Calculated properties

| compound | symmetry | theory | remark | volume [Å³ per atom] | experiment |
|---|---|---|---|---|---|
| ZrSnPtSe5S | Cm | r2SCAN+rVV10 | - | 23.8 | - |
| Al3BGaInP6 | Cm, no. 8 | DFT-r2SCAN | - | 19.7 | - |
| C15 Ir2Zr | - | DFT-r2SCAN | - | 16.8 | volume 16.61 Å³/atom (diffraction) |
| Ba-Au-Ag compound Ba3AuAg3 | C2/m, no. 12 | DFT-PBEsol | - | 31.5 | - |
| Nb8MnReMo2 | C2/m | DFT-r2SCAN | - | 16.7 | - |
| Ba2Cu2SSe2 | P-1 | DFT-PBEsol | doubtful: it relaxed to a cell whose proportions differ from the given one's by over 8% | 23.7 | - |
| Ti2TaSi2 | P4/mbm | DFT-PBEsol | - | 15.0 | - |
| PSbSr2Zn | Ima2, no. 46 | DFT-PBEsol | - | 27.7 | - |